1. zinc blende boron monophosphide (space group F-43m), biaxial ε_∥ = +1.6%, (001) plane: GW (G0W0 from PBE) computed E_gap 1.7 eV [experimental value: unstrained BP (zincblende, F-43m): band gap 2.1 eV (300 K)]
2. hexagonal indium mononitride: GGA-PBEsol crystal density 6.946 g/cm³, average nearest-neighbor distance ⟨d_NN⟩ 2.153 Å, unit-cell edge length a 3.531 Å, c-axis length 5.704 Å, average of the 4 shortest interatomic distances from the In site 2.155 Å [experimental value: density 6810 kg/m³ (wurtzite, 300 K), a = 3.533, c = 5.693 Å (hexagonal)]
3. CsMoO3 (space group Pm-3m): LAK (remark: doubtful: it includes the strain energy of another functional's geometry) ΔE_f -1.9 eV per atom
4. Tl3NbSe4 (space group I-43m): HSE06@PBE computed lowest direct bandgap 2.949 eV
5. Ag2Cu2PF (space group P4mm), at 15 GPa: r²SCAN mean density of states in a window of roughly ±0.2 eV centred on E_F 0.196 states/eV per atom
6. HfNb2Mo3N6 (space group P3m1): WC mean density of states in a window of roughly ±0.4 eV centred on E_F 0.391 states/eV per atom
7. CuZnSe2 (space group R3m), +1% biaxial strain in the (0001) plane: r²SCAN unit-cell edge length a 3.954 Å, c-axis length 19.21 Å, crystal density 5.494 g/cm³, average nearest-neighbor distance ⟨d_NN⟩ 2.406 Å, minimum first-shell distance around Cu 2.388 Å, maximum distance from Cu to its first-shell neighbors 2.414 Å
8. ordered Sn0.25Si1.25Ge0.5C (space group P3m1), -1.5% strain applied along the [1-100] axis: PET-OMat-S (machine-learned potential) V/N 14 A^3/atom
9. orthorhombic palladium monosilicide: GGA-PBEsol mean density of states in a window of roughly ±0.4 eV centred on E_F 0.263 states/eV per atom
10. Au3InBi (space group P2/m), biaxial ε_∥ = -1%, (001) plane: GGA-PBEsol average of the two in-plane principal stresses (tension taken as positive) -0.721 GPa
11. MoSSe (space group P-3m1): rev-vdW-DF2 V/N 20 A^3/atom
12. ordered HgS0.25Se0.25Te0.5 (space group Pmm2): PET-MAD-S 1.6 (machine-learned potential) ΔE_f -0.1 eV per atom
13. Pt2Ge (space group P63/mmc): r²SCAN (remark: doubtful: it includes the strain energy of another functional's geometry) ΔE_f -0.2 eV per atom
14. PtS2 (platinum disulphide) (space group P-3m1): LDA softest optical mode frequency at q = 0 (negative if unstable) 297.8 cm⁻¹
15. Mg4Ir10CoNiB4 (space group P4/m): r²SCAN mean density of states in a window of roughly ±0.4 eV centred on E_F 0.418 states/eV per atom, spin polarisation in the vicinity of the Fermi level -19.13 %, highest spin moment of any atom 2.238 Bohr magnetons
16. Ga2LuAlO6 (space group R3): GGA-PBEsol computed lowest direct bandgap 3.535 eV
17. RuFeAl2 (space group P4/mmm), at 4 GPa: r²SCAN mean density of states in a window of roughly ±0.2 eV centred on E_F 0.755 states/eV per atom, average v_F 3.694 10⁵ m/s, spin polarisation in the vicinity of the Fermi level -53.71 %
18. Ta2NbPO10 (space group Amm2): LDA computed lowest direct bandgap 3.214 eV
19. ordered Sn1.5Ge1.5N4 (space group P-6): PET-OMAD-S+D3(BJ) (machine-learned potential) (remark: without LO-TO splitting) top zone-centre optical mode 839 cm⁻¹
20. D03 Fe3Ga: PW91 mean density of states in a window of roughly ±0.2 eV centred on E_F 0.882 states/eV per atom, average v_F 2.466 10⁵ m/s, spin polarisation in the vicinity of the Fermi level -46.22 %, highest spin moment of any atom 2.383 Bohr magnetons [experimental value: ordered moment 1.7 μB (for Fe)]
21. NbMoCo6 (space group P-6m2): SevenNet-0 (machine-learned potential) (remark: without LO-TO splitting) top zone-centre optical mode 255 cm⁻¹
22. Ti4CN3 (space group Pm-3m): TPSS V/N 10 A^3/atom
23. α-pentatantalum trisilicide (space group I4/mcm), +2.4% biaxial strain parallel to (001), zero out-of-plane strain: GGA-PBEsol average nearest-neighbor distance ⟨d_NN⟩ 2.595 Å, minimum first-shell distance around Si 2.456 Å, maximum distance from Si to its first-shell neighbors 2.956 Å
24. LaLuZr2O7 (space group Imma): MACE-MPA-0 (machine-learned potential) V/N 14 A^3/atom